When Bi2S3 in P2_1/c is calculated with r²SCAN+D3(BJ), the mean atomic volume is 25.4 Å³/atom. As measured, Bi2S3 (Pnma) has a volume of 25.35 Å³/atom (diffraction).
When MgBe2Zn2S5 in R3m (R3m order with 20% unlike pairs) is calculated with hybrid DFT (HSE06), the mean atomic volume is 18.1 Å³/atom.
We ran vdW-DF3-opt2 on TiPdGe in P-62m and found that its mean atomic volume is 15.5 Å³/atom. As measured, it has a volume of 15.52 Å³/atom (293 K, diffraction).
When C4H9Cl2F3O3PSSb in P2_1/c is calculated with HSE06+D3(BJ) (remark: doubtful: the cell isn't fully relaxed), the mean atomic volume is 13.5 Å³/atom. When C4H9Cl2F3O3PSSb (P21/c) is measured, the volume is 13.84 Å³/atom (193 K, diffraction).
We ran HISS on Pt3Au2Ga2 in R-3m and found that its mean atomic volume is 16.4 Å³/atom.
We ran DFT (PBEsol) on Hf3NbO8 in Cmmm (+1.5% uniaxial strain along [010]) and found that its mean atomic volume is 10.6 Å³/atom.
When Au2SbSe in R-3m is calculated with HSE12s, the mean atomic volume is 21.6 Å³/atom.
We ran PET-MAD-S 1.6+D3(BJ) (machine-learned potential) on C10H10Cl6IN2P in C2/m and found that its mean atomic volume is 14.8 Å³/atom.
When Li2HgBr4 in Aem2 is calculated with hybrid DFT (HSE06), the mean atomic volume is 30.3 Å³/atom.
We ran DFT (r2SCAN) on CaBe2Ge2-type YIr2Si2 (-1.2% uniaxial strain along [001]) and found that its mean atomic volume is 16.6 Å³/atom. In experiments on unstrained YIr2Si2 (P4/nmm), the volume is 16.12 Å³/atom (293 K, diffraction).
We ran DFT (PBEsol) on cubic BaTiO3 in Pm-3m and found that its mean atomic volume is 12.6 Å³/atom. Measurements on it find a volume of 12.86 Å³/atom (diffraction).
We ran DFT (r2SCAN) on Mg4TeSeS10 in P-1 (at 3 GPa) and found that its mean atomic volume is 20.1 Å³/atom.
When Ce3Co2Zn2 in C2/m is calculated with SOGGA, the mean atomic volume is 18.7 Å³/atom.
When Mg2Sc6O in Fm-3m (at 1.5 GPa) is calculated with MS-B86bl, the mean atomic volume is 21.0 Å³/atom.
We ran r²SCAN+rVV10 on HgAg4 in Immm and found that its mean atomic volume is 17.7 Å³/atom.
We ran SevenNet-0 (machine-learned potential) on Ru6Al2GaB6 in C2/m (remark: doubtful: it relaxed to a cell whose proportions differ from the given one's by over 8%) and found that its mean atomic volume is 10.6 Å³/atom.
When ScZrTaO6 in P-31c is calculated with DFT (r2SCAN), the mean atomic volume is 12.2 Å³/atom.
We ran DFT (r2SCAN) on Mn2Pd12BiSb in I4/mmm (spins alternating (101) planes) and found that its mean atomic volume is 15.9 Å³/atom.
When MgZrN2 in P3m1 is calculated with hybrid DFT (HSE06), the mean atomic volume is 12.6 Å³/atom.
When Ti2IrAl3 in Cmmm is calculated with MACE-MPA-0 (machine-learned potential), the mean atomic volume is 15.3 Å³/atom.
We ran DFT (r2SCAN) on Ca5P8 in C2/m and found that its mean atomic volume is 22.5 Å³/atom.
When AlGeNO2 in Imma is calculated with DFT (PBEsol), the mean atomic volume is 9.4 Å³/atom.
When In3GaP2As2 in Cmm2 is calculated with hybrid DFT (HSE06), the mean atomic volume is 25.6 Å³/atom.
When CaMgPH in R-3m (-1% biaxial strain in the (0001) plane) is calculated with TPSS, the mean atomic volume is 18.4 Å³/atom.